| Formula | Symmetry | Case | Method | Computed minimum vertical band gap [eV] | lab value |
|---|---|---|---|---|---|
| high quartz (silica) | - | uniaxial strain ε = -1.2% along [1-100] | PW91 | 6.042 | unstrained SiO2 (P42/mnm): optical gap = 8.75 eV (single crystal, 290 K, optical absorption threshold) |
| thallium indium disulfide-II | No. 166 | shear strain of +6.75% between the [0001] and [11-20] directions | HSE06@PBE | 1.617 | unstrained TlInS2 (layered, C2/c): smallest direct gap = 2.58 eV (10 K, absorption and reflection spectroscopy) |
| Hf2TiS3Se3 | P3m1 | +2.4% biaxial strain in the (0001) plane | r2SCAN0 | 1.755 | - |
| ordered ZnS0.5Se0.5 | No. 160 | uniaxial strain ε = +1.2% along [0001] | PBE0@PBE | 3.242 | - |
| YAlN2 | R-3m | - | PBE0@PBE | 4.056 | - |
| ordered In0.5Al0.5Sb | No. 115 | - | GW (G0W0@LDA) | 0.975 | - |
| Mg3SSe2 | No. 156 | uniaxial strain ε = -1% along [11-20] | rev-vdW-DF2 | 2.487 | - |
| In2GaAl3P2N4 | P1 | +3.6% biaxial strain in the (001) plane, other dimensions held | GLLB-SC | 1.961 | - |
| zinc-blende InAs | F-43m | +1% uniaxial strain along [001] | HSE03 | 0.254 | unstrained InAs (cubic, F-43m): band gap = 0.36 eV (300 K) |
| AuAgO | No. 67 | - | r2SCAN | 0.911 | - |
| cubic indium nitride | - | - | HSEsol | 0.481 | band gap = 0.61 eV (zincblende, direct) |
| ordered Ge0.5Sn0.5O2 | No. 150 | - | PBEsol | 2.295 | - |
| SnSi5Ge6 | No. 8 | - | PBE | 0.298 | - |
| Ga7Te10 | No. 155 | at 6 gigapascals | LDA | 0.693 | - |
| KNaO8I2 | R-3m | - | PBE0@PBE | 5.114 | - |
| SnC2O6 | No. 21 | - | LDA | 1.859 | - |
| BaSrF4 | R-3m | - | PW91 | 6.684 | - |
| ordered LiCl0.75Br0.25 | No. 65 | uniaxial strain ε = -1% along [100] | HSE06@PBE | 6.623 | - |
| Ge4STe3 | Pm | +2.25% biaxial strain in the (001) plane | PBE | 0.422 | - |
| ordered Ge0.5Si0.5O2 | No. 5 | -0.75% equibiaxial strain in (001) | HSE06@PBE | 5.946 | - |
| KCsBrI | No. 99 | +2% equibiaxial strain in (100) | WC | 4.003 | - |
| cassiterite (tin dioxide) | - | at 6 gigapascals | PBE | 0.954 | SnO2 (P42/mnm) at ambient pressure: band gap = 3.5 eV (approximate) |
| ordered Sn0.75Si0.25C | No. 215 | -0.75% equibiaxial strain in (001) | HSE06@PBE | 2.356 | - |
| AlAgSeTe | No. 9 | -1.2% equibiaxial strain in (001) | HSE06@PBE | 1.938 | - |
| zirconium diselenide (ZrSe2) | No. 141 | - | HSE03 | 0.573 | ZrSe2 (P-3m1): smallest direct gap = 1.61 eV |
| Mo2W2Se7Te | No. 6 | - | PBE+D3(BJ) | 0.915 | - |
| CsO3Cl | R3m | -0.75% biaxial strain in the (11-20) plane | PBE0@PBE | 7.835 | - |
| PtHfSi | No. 216 | - | GW (G0W0@PBE) | 2.472 | - |
| germanium monosulfide (GeS) | - | 2D sheet, in-plane strain: -1%, biaxial | HSE06@PBE | 2.519 | - |
| Cs2AgInCl6 double perovskite | Fm-3m | +3% biaxial strain in the (001) plane | PBE0@PBE | 2.906 | - |
| PdSr2O3 | No. 71 | +1.2% equibiaxial strain in (001) | HSE06@PBE | 2.081 | - |
| MgGe2O5 | No. 2 | - | LDA | 2.762 | - |